Q: What does r2SCAN give for DyRu2Si2 in No. 139?
A: The volume is 16.5 Å³/atom.
As measured, DyRu2Si2 (I4/mmm) has a volume of 16.04 Å³/atom (diffraction).

Task: estimate the PBEsol result for CoNi in No. 51.
Answer: largest atomic moment 1.74 μB, magnetisation 1.33 T, size of the spin polarisation at Fermi level 69 % and lead of parallel spins over the best other order 75 meV per magnetic atom
Experiment gives Co0.5Ni0.5 (alloy, Fm-3m) a saturation moment per atom of 1.14 μB. Experiment gives CoNi (Fm-3m) an ordered moment of 1.8 μB (for Co, neutron diffraction).